Within GGA-PBEsol, WNb (Cmme) (remark: without LO-TO splitting) is found to have a top zone-centre optical mode of 228 cm⁻¹.

Within GGA-PBEsol, strontium stannate (Imma) (+4.5% shear, axes [001] and [100]) (remark: without LO-TO splitting) is found to have a top zone-centre optical mode of 731 cm⁻¹.

Within vdW-DF3-opt1, rutile lead dioxide (remark: without LO-TO splitting) is found to have a top zone-centre optical mode of 609 cm⁻¹. Measurements on it find a highest zone-centre phonon of 653 cm⁻¹ (Raman).

Within HSE, MgTiIrZn (F-43m) (remark: without LO-TO splitting) is found to have a top zone-centre optical mode of 317 cm⁻¹.

Within r²SCAN, InGa3Al2P6 (Cm) (remark: without LO-TO splitting) is found to have a top zone-centre optical mode of 445 cm⁻¹.

Within GGA-PBEsol, AsPO4 (Cmcm) (remark: without LO-TO splitting) is found to have a top zone-centre optical mode of 1061 cm⁻¹.

chalcopyrite BeGeN₂ (under biaxial strain of +0.8% in the (100) plane) was studied in r²SCAN (remark: without LO-TO splitting), where its top zone-centre optical mode equals 776 cm⁻¹.

LaCsTeSe (R3m) was studied in PET-MAD-S 1.6 (machine-learned potential) (remark: without LO-TO splitting), where its top zone-centre optical mode equals 143 cm⁻¹.